When unstrained KNbO3 (P4mm) is measured, the volume is 12.98 Å³/atom (diffraction). According to PET-OMAD-S (machine-learned potential), rhombohedral potassium niobate (R3m) (uniaxial strain ε = -0.8% along [11-20]) has a volume per atom of 12.8 A^3/atom.